DFT results

Crystal & Space group & Case & Theory & Remark & Result & expt. \\
\hline
NaTlSb2Se4 & C2/m & - & PBEsol & - & energy of formation -0.5 eV/atom & - \\
ordered Sc$_{0.5}$Al$_{0.25}$In$_{0.25}$N & Imma & Imma site ordering, fraction of unlike pairs = 62% & PBEsol & - & density 5.469 g/cm³; mean distance to the nearest neighbour 2.167 Å; lattice constant a 6.309 Å; lattice constant b 8.813 Å; lattice constant c 6.285 Å & - \\
ZrSnPt2S8 & C2/m & - & PET-OMat-S (machine-learned potential) & - & lowest optical phonon at the zone centre (negative if imaginary) -101.0 cm⁻¹ & - \\
MnFeGa$_{4}$O$_{8}$ & F-43m & - & PBEsol & not the ground state & energy of formation -1.7 eV/atom & - \\
LaSn2 & Cmce & - & PBE+D3(BJ) & - & density of states within about 0.4 eV of the Fermi level 0.644 states/eV per atom & - \\
BaInBO$_{3}$F$_{2}$ & P-62c & - & SevenNet-0 (machine-learned potential) & - & elastic constant C44 22.50 GPa & - \\
Ge$_{3}$C & P6$_{3}$mc & - & PBEsol & - & density of states within about 0.2 eV of the Fermi level 0.166 states/eV per atom & - \\
ordered Sr$_{0.5}$Ca$_{0.5}$GaHF$_{4}$ & I4/mmm & - & PBEsol & - & hole mass (harmonic mean over directions) 7.369 m_e & - \\
delta-NbNi$_{3}$ & - & ε$_{biax}$ = +1.5% in the (001) plane & PBE & - & theoretical band gap 0.0 eV & - \\
ordered Sc$_{0.5}$Al$_{0.5}$N & P3m1 & - & GW (G₀W₀@PBE) & - & theoretical smallest direct gap 4.317 eV & - \\
Ca2WMoO8 & C2 & -2.4% uniaxial strain along [010] & PBE & - & lattice constant a 11.47 Å; lattice constant b 6.405 Å; lattice constant c 5.009 Å; density 4.783 g/cm³; mean distance to the nearest neighbour 1.913 Å; shortest distance from W to its first shell of neighbours 1.810 Å & - \\
AlN & P63/mmc & started as NiAs type & HSE06+D3(BJ) & - & theoretical smallest direct gap 6.583 eV & AlN (F-43m): smallest direct gap = 5.93 eV (film, spectroscopic ellipsometry) \\
AuMn & Pm-3m & - & PBEsol & not the ground state & density of states within about 0.2 eV of the Fermi level 0.630 states/eV per atom; mean Fermi velocity 6.031 10⁵ m/s; spin polarisation near the Fermi level -50.65 %; largest spin moment on one atom 3.807 μB & AuMn (phase not stated): ordered moment = 4.6 μB (for Mn, neutron diffraction) \\
HfPbGeSiO$_{8}$ & P-1 & - & r²SCAN & - & lattice constant a 4.645 Å; lattice constant b 5.514 Å; lattice constant c 5.516 Å; density 7.864 g/cm³; mean distance to the nearest neighbour 1.868 Å & - \\
HfWV$_{2}$O$_{8}$ & Cmm2 & - & PET-OMat-S (machine-learned potential) & - & volume 12 Å³/atom & - \\
NbCrPb & P-62m & - & MACE-MPA-0 (machine-learned potential) & doubtful: it relaxed to a cell whose proportions differ from the given one's by over 8% & elastic constant C11 116.4 GPa; elastic constant C12 127.6 GPa; elastic constant C13 94.43 GPa; elastic constant C33 91.38 GPa; elastic constant C44 -54.31 GPa & - \\